Mo2Co3Si4 (Imm2) was studied in SevenNet-0 (machine-learned potential), where its ΔH_f equals -0.35 eV/atom.
BaBi2O4 (C2/m) was studied in r2SCAN+D3(BJ), where its ΔH_f equals -1.89 eV/atom.
Experiment gives Ga7Te10 (R32) a formation enthalpy of -958 kJ/mol (relying on a tabulated enthalpy of Ga₂Te₃, at 298 K, by the electromotive force method). Ga7Te10 (R32) was studied in LDA (remark: doubtful: it includes the strain energy of another functional's geometry), where its ΔH_f equals -0.25 eV/atom.
Within AM05, SrAgAuSnS4 (C2) is found to have a ΔH_f of -0.69 eV/atom.